DFT results

[DFT-PBEsol] orthorhombic Ge₂LuY (No. 57), superlattice, 2/2 stacking: cell volume per atom = 21.2 Å³ per atom
[PET-OMat-S (machine-learned potential)] orthorhombic ordered Ba₀.₅Sr₀.₅Ag₂Al (No. 38), superlattice, 1/1 stacking: cell volume per atom = 25.6 Å³ per atom
[MACE-MPA-0 (machine-learned potential)] tetragonal BaTiO3 (P4mm): cell volume per atom = 13.4 Å³ per atom; vs measured: volume = 12.86 Å³/atom (diffraction)
[DFT-r2SCAN] rhombohedral Ge₂NbRu₃V (No. 160), superlattice, 1/1 stacking: cell volume per atom = 15.1 Å³ per atom
[DFT-HSE06] trigonal AgAl₂AuS₄ (No. 156), superlattice, 3/3 stacking: cell volume per atom = 18.3 Å³ per atom
[SOGGA] hexagonal GeIr (No. 194): cell volume per atom = 15.9 Å³ per atom; vs measured: GeIr (Pnma): volume = 15.37 Å³/atom (diffraction)
[rigid-ion Morse (force field)] cubic calcium metagermanate perovskite: cell volume per atom = 10.5 Å³ per atom; vs measured: CaGeO3 (Pnma): volume = 10.32 Å³/atom (diffraction)
[MACE-MPA-0+D3(BJ) (machine-learned potential)] tetragonal ordered Sn₀.₅Ge₀.₅Se₂ (No. 82), superlattice, 1/1 stacking: cell volume per atom = 28.0 Å³ per atom